Simulation summary

Ca3La4O9 (space group R3) was studied in r2SCAN (remark: has imaginary modes), where its electronic permittivity equals 3.82, its refractive index equals 1.95, its birefringence equals 0.026, its reflectance below the gap equals 0.104, its electronic polarisability equals 32.3 Å³ per formula unit and its highest polar longitudinal frequency equals 603 cm-1. Bi2MgO4 (space group C2/m, #12) was studied in HSE06, where its electronic permittivity equals 4.65, its refractive index equals 2.16, its birefringence equals 0.323, its reflectance below the gap equals 0.134 and its electronic polarisability equals 13.8 Å³ per formula unit. WO(P2O7) (space group C2/m, #12) was studied in r2SCAN and r2SCAN+rVV10, where its electronic permittivity equals 3.39, its ionic permittivity equals 6.17, its refractive index equals 1.84, its birefringence equals 0.202, its reflectance below the gap equals 0.088 and its electronic polarisability equals 14.1 Å³ per formula unit. Ag6SeSF2 (space group P1, #1) was studied in r2SCAN, where its electronic permittivity equals 7.47, its ionic permittivity equals 6.87, its refractive index equals 2.73, its birefringence equals 0.266, its reflectance below the gap equals 0.216 and its electronic polarisability equals 30.5 Å³ per formula unit. In the lab, NdGaO3 (Pnma) shows an electronic permittivity of 4.04 (along a, polarized infrared reflectance). Within HSE06, orthorhombic neodymium gallium oxide is found to have an electronic permittivity of 4.24, a refractive index of 2.06, a birefringence of 0.033, a reflectance below the gap of 0.120 and an electronic polarisability of 7.17 Å³ per formula unit. Within r2SCAN, Rb2KHoF6 (space group Fm-3m) (remark: has imaginary modes) is found to have an electronic permittivity of 1.98, a refractive index of 1.41, a birefringence of 0.000, a reflectance below the gap of 0.029, an electronic polarisability of 11.8 Å³ per formula unit and a highest polar longitudinal frequency of 476 cm-1. Within HSE06, beta-barium fluorozirconate is found to have an electronic permittivity of 2.36, a refractive index of 1.54, a birefringence of 0.018, a reflectance below the gap of 0.045 and an electronic polarisability of 8.94 Å³ per formula unit. V(BF4)2 (space group C2/m, #12) was studied in HSE06, where its electronic permittivity equals 1.92, its refractive index equals 1.39, its birefringence equals 0.058, its reflectance below the gap equals 0.026 and its electronic polarisability equals 7.08 Å³ per formula unit. Sc(NH3)Cl3 (space group P-1, #2) was studied in r2SCAN and r2SCAN+rVV10, where its electronic permittivity equals 2.97, its ionic permittivity equals 2.74, its refractive index equals 1.72, its birefringence equals 0.096, its reflectance below the gap equals 0.071 and its electronic polarisability equals 12.5 Å³ per formula unit. Experimentally, NaYSiO4 (phase not stated) has a refractive index of 1.832 (at 589 nm, middle principal value). Within r2SCAN, NaYSiO4 (sodium yttrium orthosilicate) (space group Pnma, #62) is found to have an electronic permittivity of 2.87, an ionic permittivity of 4.91, a refractive index of 1.70, a birefringence of 0.046, a reflectance below the gap of 0.067 and an electronic polarisability of 8.41 Å³ per formula unit. Ga4Cr2O9 (space group P-3c1, #165) was studied in r2SCAN+U and HSE06, where its electronic permittivity equals 4.27, its ionic permittivity equals 8.40, its refractive index equals 2.07, its birefringence equals 0.019, its reflectance below the gap equals 0.121 and its electronic polarisability equals 18.1 Å³ per formula unit. Sn2B2O5 (space group P1, #1) was studied in HSE06, where its electronic permittivity equals 4.15, its refractive index equals 2.04, its birefringence equals 0.056, its reflectance below the gap equals 0.117 and its electronic polarisability equals 14.3 Å³ per formula unit. Experimentally, SrTiO3 (Pm-3m) has an electronic permittivity of 6.1 (from refractive index squared). Experimentally, SrTiO3 (cubic, Pm-3m) has a refractive index of 2.38 (at 656.3 nm). Experimentally, SrTiO3 (phase not stated) has a size of the birefringence of 0.0024 (single crystal, fully 18O-substituted, approximate low-temperature maximum, under 1.40 kV/cm along [110], rotating analyzer). Within HSE06, SrTiO3 (space group R-3c) is found to have an electronic permittivity of 5.08, a refractive index of 2.25, a birefringence of 0.003, a reflectance below the gap of 0.149 and an electronic polarisability of 8.20 Å³ per formula unit. Within HSE06, HfW2O8 (hafnium tungstate) (space group P-3m1, #164) is found to have an electronic permittivity of 3.38, a refractive index of 1.84, a birefringence of 0.093, a reflectance below the gap of 0.087 and an electronic polarisability of 17.9 Å³ per formula unit. In experiments on VO2 (P21/c), the electronic permittivity is 12 (295 K, infrared micro-transmission) and the refractive index is 2.59. vanadium(IV) oxide(M1) (space group P2_1/c, #14) was studied in PBEsol+U (remark: has imaginary modes), where its electronic permittivity equals 11.1, its refractive index equals 3.32, its birefringence equals 0.235, its reflectance below the gap equals 0.289, its electronic polarisability equals 5.41 Å³ per formula unit and its highest polar longitudinal frequency equals 769 cm-1. In the lab, CaMg(AsO4)F (C2/c) shows a refractive index of 1.66 (tilasite, single crystal, at 589 nm, single listed index). Within HSE06, tilasite (CaMg(AsO4)F) is found to have an electronic permittivity of 2.73, a refractive index of 1.65, a birefringence of 0.033, a reflectance below the gap of 0.060 and an electronic polarisability of 8.47 Å³ per formula unit. Within HSE06, TeSe2 (space group R-3m) is found to have an electronic permittivity of 15.9, a refractive index of 3.98, a birefringence of 1.983, a reflectance below the gap of 0.358 and an electronic polarisability of 18.2 Å³ per formula unit. Y2CoPtO6 (space group P2_1/c, #14) was studied in HSE06, where its electronic permittivity equals 5.17, its refractive index equals 2.27, its birefringence equals 0.061, its reflectance below the gap equals 0.151 and its electronic polarisability equals 16.1 Å³ per formula unit. Within HSE06, MnIn2F6 (space group P-1, #2) is found to have an electronic permittivity of 3.01, a refractive index of 1.73, a birefringence of 0.199, a reflectance below the gap of 0.072 and an electronic polarisability of 11.9 Å³ per formula unit. MgWTe3O12 (space group P2, #3) was studied in HSE06, where its electronic permittivity equals 4.14, its refractive index equals 2.04, its birefringence equals 0.322, its reflectance below the gap equals 0.116 and its electronic polarisability equals 28.2 Å³ per formula unit. Within HSE06, double perovskite barium ytterbium niobate is found to have an electronic permittivity of 4.27, a refractive index of 2.07, a birefringence of 0.000, a reflectance below the gap of 0.121 and an electronic polarisability of 18.4 Å³ per formula unit. Experimentally, KHCO3 (P21/c) has a refractive index of 1.482 (monoclinic, at 589 nm). Within r2SCAN and r2SCAN+rVV10, kalicinite (potassium acid carbonate) is found to have an electronic permittivity of 2.24, an ionic permittivity of 2.48, a refractive index of 1.50, a birefringence of 0.191, a reflectance below the gap of 0.040 and an electronic polarisability of 5.08 Å³ per formula unit. (NH4)2SrFe(CN)6 (space group P21/c) was studied in r2SCAN and r2SCAN+rVV10, where its electronic permittivity equals 2.74, its ionic permittivity equals 3.05, its refractive index equals 1.65, its birefringence equals 0.013, its reflectance below the gap equals 0.061 and its electronic polarisability equals 25.8 Å³ per formula unit. Sr2Cu(HSeO3)2(SeO3)2 (space group P-1, #2) was studied in r2SCAN and HSE06, where its electronic permittivity equals 3.03, its ionic permittivity equals 4.04, its refractive index equals 1.74, its birefringence equals 0.158, its reflectance below the gap equals 0.073 and its electronic polarisability equals 28.9 Å³ per formula unit. Ag(NH3)Br (space group P21/m) was studied in HSE06, where its electronic permittivity equals 3.45, its refractive index equals 1.86, its birefringence equals 0.069, its reflectance below the gap equals 0.090 and its electronic polarisability equals 8.60 Å³ per formula unit. Within r2SCAN, La3CuO2S3 (space group Pnma) is found to have an electronic permittivity of 6.82, an ionic permittivity of 14.5, a refractive index of 2.61, a birefringence of 0.060, a reflectance below the gap of 0.199 and an electronic polarisability of 27.4 Å³ per formula unit. ThRu4P12 (space group Im-3, #204) was studied in HSE06, where its electronic permittivity equals 16.0, its refractive index equals 4.00, its birefringence equals 0.000, its reflectance below the gap equals 0.360 and its electronic polarisability equals 52.3 Å³ per formula unit. Ca2ZrSnO6 (space group R3, #146) was studied in r2SCAN, where its electronic permittivity equals 3.96, its ionic permittivity equals 13.6, its refractive index equals 1.99, its birefringence equals 0.028, its reflectance below the gap equals 0.110 and its electronic polarisability equals 15.4 Å³ per formula unit. Within HSE06, Sr2BiScO6 (space group R-3, #148) is found to have an electronic permittivity of 4.09, a refractive index of 2.02, a birefringence of 0.023, a reflectance below the gap of 0.115 and an electronic polarisability of 16.8 Å³ per formula unit. Within HSE06, MoO2F2 (space group Pmc21) is found to have an electronic permittivity of 2.46, a refractive index of 1.57, a birefringence of 0.291, a reflectance below the gap of 0.049 and an electronic polarisability of 7.67 Å³ per formula unit. When BN (cubic) is measured, the electronic permittivity is 4.5 (polycrystal, 298 K, hot-pressed compact of crystallites, infrared reflectivity oscillator analysis). When BN (hexagonal layered (hBN), P63/mmc) is measured, the size of the birefringence is 0.9 (single crystal, at 250 nm, optically negative, imaging spectroscopic ellipsometry). When BN (phase not stated) is measured, the refractive index is 2.117 (at 589 nm, cation coordination 4, mean if anisotropic). BN (space group Fmm2) was studied in r2SCAN and r2SCAN+rVV10, where its electronic permittivity equals 3.85, its ionic permittivity equals 1.32, its refractive index equals 1.96, its birefringence equals 0.500, its reflectance below the gap equals 0.106 and its electronic polarisability equals 2.07 Å³ per formula unit. TlSrPS4 (space group Pnma, #62) was studied in r2SCAN and r2SCAN+rVV10, where its electronic permittivity equals 5.07, its refractive index equals 2.25, its birefringence equals 0.111, its reflectance below the gap equals 0.148, its electronic polarisability equals 24.3 Å³ per formula unit and its highest polar longitudinal frequency equals 590 cm-1.